At the rVV10 level, trigonal Se (P3_221, No. 154) ([11-20] axis strained uniaxially by -2.25%) (remark: without LO-TO splitting) shows a highest zone-center phonon frequency of 193 cm-1. Experimentally, unstrained Se (chain-structured selenium, P3121) has a highest zone-centre phonon of 236 cm⁻¹ (powder, Raman spectroscopy).
At the PBEsol level, Sr2CuAsO6 (Fm-3m) (remark: without LO-TO splitting) shows a highest zone-center phonon frequency of 663 cm-1.
At the MACE-MPA-0 (machine-learned potential) level, GeBiSbTe4 (R3m) (remark: without LO-TO splitting) shows a highest zone-center phonon frequency of 147 cm-1.
According to r2SCAN+D4, fluorite CdF2 (Fm-3m) (remark: without LO-TO splitting) has a highest zone-center phonon frequency of 316 cm-1. In experiments on it, the highest zone-centre phonon is 315 cm⁻¹ (300 K, Raman scattering).
According to revPBE, trigonal Al3PAs2 (P3m1, No. 156) (remark: without LO-TO splitting) has a highest zone-center phonon frequency of 420 cm-1.
According to PET-OMAD-S (machine-learned potential), trigonal ordered Ta0.25Nb0.75N (P3m1, No. 156) (remark: without LO-TO splitting) has a highest zone-center phonon frequency of 612 cm-1.
At the PBE level, trigonal ZnPtGe2 (P-3m1, No. 164) (remark: without LO-TO splitting) shows a highest zone-center phonon frequency of 226 cm-1.
At the PET-OMAD-S (machine-learned potential) level, orthorhombic Al4Zn (Ccce, No. 68) (remark: without LO-TO splitting) shows a highest zone-center phonon frequency of 322 cm-1.
According to PBE, hexagonal InLiO2 (P6_3/mmc, No. 194) (remark: without LO-TO splitting) has a highest zone-center phonon frequency of 887 cm-1.
At the PET-OMAD-S (machine-learned potential) level, trigonal BePb2S2Se (P3m1, No. 156) (remark: without LO-TO splitting) shows a highest zone-center phonon frequency of 335 cm-1.
According to MACE-MPA-0 (machine-learned potential), Cd3MgZn2O6 (P31m) (+1% uniaxial strain along [11-20], other dimensions held) (remark: without LO-TO splitting) has a highest zone-center phonon frequency of 515 cm-1.
At the MACE-MPA-0 (machine-learned potential) level, monoclinic NiPt3GeSi3 (Pm, No. 6) (remark: without LO-TO splitting) shows a highest zone-center phonon frequency of 395 cm-1.